Calculated properties

CdHgSTe (space group R3m) by MACE-MPA-0 (machine-learned potential) → volume 31.9 Å³/atom
PdNi2 (space group I4/mmm) by DFT (PBE) → volume 12.5 Å³/atom
InB5As6 (space group Pm) by DFT (PBEsol) → volume 15.7 Å³/atom
W14TaMo (space group I-42m) by PET-OMAD-S (machine-learned potential) → volume 16.0 Å³/atom
orthorhombic zinc germanium nitride by DFT (PBEsol) → volume 11.3 Å³/atom [measured: volume 11.40 Å³/atom (diffraction)]
Nb2Rh5Cu2Al5 (space group P4mm) by SevenNet-0 (machine-learned potential) → volume 14.1 Å³/atom
niccolite (nickel arsenide) by PET-OMAD-S (machine-learned potential) → volume 14.0 Å³/atom [measured: volume 14.07 Å³/atom (diffraction)]
Al2PSb (space group P3m1) by DFT (PBEsol) → volume 24.6 Å³/atom
In2TaSbO8 (space group Cm) by DFT (PBEsol) → volume 12.8 Å³/atom
Zn2PBr (space group R3m) by BLYP+D3 → volume 24.1 Å³/atom
AlBN2 (space group Pmc2_1) by DFT (r2SCAN) → volume 8.0 Å³/atom
rock-salt magnesium sulfide (space group Fm-3m) by SevenNet-l3i5 (machine-learned potential) → volume 17.9 Å³/atom [measured: volume 17.61 Å³/atom (diffraction)]